Computed values

Within PET-OMat-S (machine-learned potential), thortveitite-type indium germanate (+3% equibiaxial strain in (001), other strain components zero) is found to have an energy relative to the unstrained structure of 20.34 meV per atom and a direction-averaged in-plane stress σip (positive for tension) of 7.523 GPa.

4H-silicon carbide (P63mc, #186) (initial space group P63mc, form 1) was studied in revPBE (remark: doubtful: it includes the strain energy of another functional's geometry), where its ΔE relative to the ZB phase equals -0.30 meV per atom.

Within DFT (PBE), Sr2SbVO6 (Pm) (-1% uniaxial strain along [100]) is found to have an average DOS within approximately ±0.2 eV of the Fermi level of 0.177 states/eV per atom, a spin polarisation near the Fermi level of 73.13 %, a largest local magnetic moment (spin contribution) of 0.637 μ_B, an energy relative to the unstrained structure of 0.468 meV per atom and an axial stress under uniaxial loading (tensile positive) of -0.771 GPa.

Measurements on unstrained LaB6 (Pm-3m) find a highest zone-centre phonon of 1258 cm⁻¹ (A1g, highest Raman-active mode, Raman scattering). Within DFT (PBE), lanthanum hexaboride (Pm-3m, #221) (+3% [110]/[001] shear strain) (remark: without LO-TO splitting) is found to have a highest optical phonon frequency at Γ of 1259 cm⁻¹.

Within GFN1-xTB (tight binding), titanium nitride (-0.5% strain applied along the [110] axis) is found to have an energy relative to the unstrained structure of 0.156 meV per atom and an axial stress under uniaxial loading (tensile positive) of -1.356 GPa.

CdCsF2I (Pmmm, #47) ((001) biaxial strain, ε = +0.5%) was studied in DFT (PBEsol), where its calculated direct gap Eg,dir equals 2.120 eV.

An isolated sheet of hafnium dibromide was studied in HSE06 hybrid DFT, where its calculated energy gap equals 1.4 eV.

Experiment gives FeAl (Pm-3m) an ordered moment of 0 μB (for Fe). FeAl (Pm-3m) was studied in DFT (PBEsol), where its elastic tensor component C12 equals 145.8 GPa, its elastic tensor component C44 equals 154.9 GPa, its largest local magnetic moment (spin contribution) equals 0.737 μ_B, its directionally averaged bare plasma frequency equals 5.862 eV, its orientation-averaged ρλ product equals 6.018 10⁻¹⁶ Ω m² and its Poisson's ratio from the Hill-averaged bulk and shear moduli equals 0.256.

ordered Cs0.5Rb0.5F (P4/mmm, #123) was studied in PBE+D3(BJ), where its calculated direct gap Eg,dir equals 5.784 eV.

Measurements on unstrained FeNi3 (Cu3Au type, Pm-3m) find a saturation moment per atom of 1.2 μB (0 K, ordered state). Within DFT (PBE), FeNi3 (C2/m, #12) ((001) biaxial strain, ε = +1%) is found to have a magnetic moment of 1.1 μ_B/atom.

Within DFT (PBEsol), HfN3Nb2 (P2/m, #10) is found to have a calculated energy gap of 0.0 eV.

As2LaRu3 (P6/mmm, #191) ((0001) biaxial strain, ε = +1.6%) was studied in DFT (PBEsol), where its strain along the (0001) plane normal equals -1.366 %.

Within DFT (PBE), Ga3InN4 (Amm2) (remark: doubtful: it includes the strain energy of another functional's geometry) is found to have a formation enthalpy of -0.3 eV atom⁻¹.

Within PBE+U, EuLi12Zn (Fm-3c, #226) is found to have a lattice constant a of 13.50 Å.

Within r2SCAN meta-GGA, LuTaYZr (Pmm2, #25) ((001) biaxial strain, ε = -0.75%) is found to have a maximum first-shell Y–neighbour separation r_max of 3.475 Å and a strain along the (001) plane normal of 0.679 %.

NbO5Ta (Pm, #6) (+2% strain applied along the [001] axis) was studied in DFT-LDA (remark: doubtful), where its average electron effective mass equals 0.64 m_0.

Co6Ni5Rh (P3m1, #156) (+1.6% strain applied along the [0001] axis) was studied in DFT (PBE), where its average DOS within approximately ±0.4 eV of the Fermi level equals 1.183 states/eV per atom, its spin polarisation near the Fermi level equals -59.80 %, its largest local magnetic moment (spin contribution) equals 1.766 μ_B, its energy relative to the unstrained structure equals 2.976 meV per atom and its axial stress under uniaxial loading (tensile positive) equals 5.043 GPa.

La4MgOS6 (P63mc, #186) was studied in DFT (PBE), where its lowest ω_opt(Γ) (< 0 if imaginary) equals 24.45 cm⁻¹.

Within DFT (PBE), Ag3Pb2Zn3 (Pmm2, #25) is found to have a calculated energy gap of 0.0 eV.

Within LAK, V2H (I41/amd) (-3% biaxial strain in the (001) plane) is found to have an average DOS within approximately ±0.4 eV of the Fermi level of 0.643 states/eV per atom.

rock-salt zinc oxide was studied in PBE+D3(BJ), where its E − EWZ equals 102.7 meV per atom.

BaGeF4 (P4/nmm) was studied in rev-vdW-DF2, where its lattice constant a equals 4.299 Å, its unit-cell edge length c equals 10.40 Å, its crystallographic density Dx equals 4.942 g/cm^3 and its mean nearest-neighbor separation equals 2.248 Å.

Within MACE-MPA-0 (machine-learned potential), AlCo2Sb (Pmn21, #31) is found to have a bulk modulus K of 135 GPa.

Within MS2, LiS4Zr2 (C2/m, #12) ((100) biaxial strain, ε = -3.6%) is found to have an average DOS within approximately ±0.2 eV of the Fermi level of 0.281 states/eV per atom.